Computed values

HSE06 hybrid DFT predicts that delafossite CuO2Sc (space group #166) has a lattice constant a of 3.229 Å, a lattice constant c of 17.11 Å, a density of 4.531 g/cm³, a mean distance to the nearest neighbour of 1.908 Å, a shortest distance from Sc to its first shell of neighbours of 2.122 Å and a longest distance from Sc to its first shell of neighbours of 2.122 Å. In experiments on it, a = 3.22, c = 17.1 Å (3-layer polytype, powder).

r2SCAN meta-GGA predicts that O6ScSn2Ta (space group #225) has a lattice constant a of 8.116 Å, a density of 6.949 g/cm³ and a mean distance to the nearest neighbour of 2.168 Å.

r2SCAN meta-GGA predicts that Li3AgLu4Te8 (space group P-3m1) has a lattice constant a of 8.528 Å, a lattice constant c of 7.067 Å, a density of 6.900 g/cm³ and a mean distance to the nearest neighbour of 3.026 Å.

r2SCAN meta-GGA predicts that Se4VZn2 (space group #82) has a lattice constant a of 5.575 Å, a lattice constant c of 10.93 Å, a density of 4.865 g/cm³, a mean distance to the nearest neighbour of 2.383 Å, a shortest distance from V to its first shell of neighbours of 2.353 Å and a longest distance from V to its first shell of neighbours of 2.353 Å.